{"compound": "alpha-Dy₂S₃", "method": "PBE", "heat of formation [eV/atom]": -2.1}
{"compound": "ClH₄N phase III", "method": "LDA", "bulk modulus [GPa]": 36, "experiment": "ClH4N (solid, Pm-3m): bulk modulus 17.8 GPa (single crystal, 298 K, from single-crystal elastic constants, cubic)"}
{"compound": "zinc-blende InP", "space_group": "F-43m", "method": "PBE+D3", "heat of formation [eV/atom]": -0.2, "experiment": "formation enthalpy -88.7 kJ/mol (298 K)"}
{"compound": "rutile F₂Mg", "space_group": "P4₂/mnm, tetragonal", "method": "PBEsol", "maximum phonon frequency at Γ with the non-analytical term correction [cm^-1]": 605}
{"compound": "rock-salt AgF", "space_group": "Fm-3m", "method": "HSE06", "heat of formation [eV/atom]": -1.1, "experiment": "formation enthalpy -202.9 kJ/mol (298 K)"}
{"compound": "Br₃Mo", "space_group": "Pmmn, orthorhombic", "method": "MS2", "length of lattice vector a [Å]": 6.115, "unit-cell edge length b [Å]": 12.106, "c-axis lattice parameter [Å]": 7.003, "experiment": "a = 6.077, b = 11.442, c = 6.605 Å (298 K, diffraction, on the paper's own axes)"}
{"compound": "Cl₃HgTl", "space_group": "Pnma, orthorhombic", "system": "r2SCAN+rVV10 optimized structure", "method": "PBE0", "calculated smallest direct band-gap energy Eg,dir [eV]": 4.16, "experiment": "band gap 2.74 eV (single crystal, 292 K, optical absorption edge)"}
{"compound": "AgAlTe2", "space_group": "I-42d", "method": "revTPSS", "heat of formation [eV/atom]": -0.3}
{"compound": "B₁₂Zr", "space_group": "Fm3̄m, cubic", "method": "r2SCAN", "atomic volume [Å³/atom]": 8, "experiment": "volume 7.82 Å³/atom (293 K, diffraction)"}
{"compound": "MgCu2-type Zn₂Zr", "method": "r2SCAN", "longitudinal sound speed [km/s]": 5.33, "transverse sound velocity [km/s]": 3.14, "Debye temperature θD [K]": 406, "experiment": "Debye temperature 327 K (cubic Laves, MgCu2 type, calorimetric, low-temperature heat capacity)"}
{"compound": "A15 AlMo₃", "method": "r2SCAN", "heat of formation [eV/atom]": -0.3}
{"compound": "Bi2Fe4O9", "space_group": "Pbam", "method": "rev-vdW-DF2", "remark": "in its own antiferromagnetic order", "total magnetic moment per atom [Bohr magnetons per atom]": 0.0}
{"compound": "Ba₂O₄Ti", "space_group": "P2₁/c, monoclinic", "method": "optB88-vdW", "heat of formation [eV/atom]": -3.3, "experiment": "formation enthalpy -2243 kJ/mol"}
{"compound": "alpha-F₃Ga", "method": "AM05", "length of lattice vector a [Å]": 5.094, "c-axis lattice parameter [Å]": 13.127, "experiment": "a = 5, c = 12.97 Å (VF3 type)"}
{"compound": "wurtzite CdSe", "space_group": "P6₃mc, hexagonal", "method": "r2SCAN", "remark": "the highest of several in any direction", "LO phonon frequency at Γ [cm^-1]": 203, "experiment": "zone-centre LO phonon 210 cm⁻¹ (bulk, Raman)"}
{"compound": "geikielite (MgO₃Ti)", "space_group": "R3̄, rhombohedral", "method": "AM05, under hydrostatic pressure", "bulk modulus [GPa]": 166, "experiment": "bulk modulus 161 GPa (single crystal, high-pressure single-crystal X-ray diffraction)"}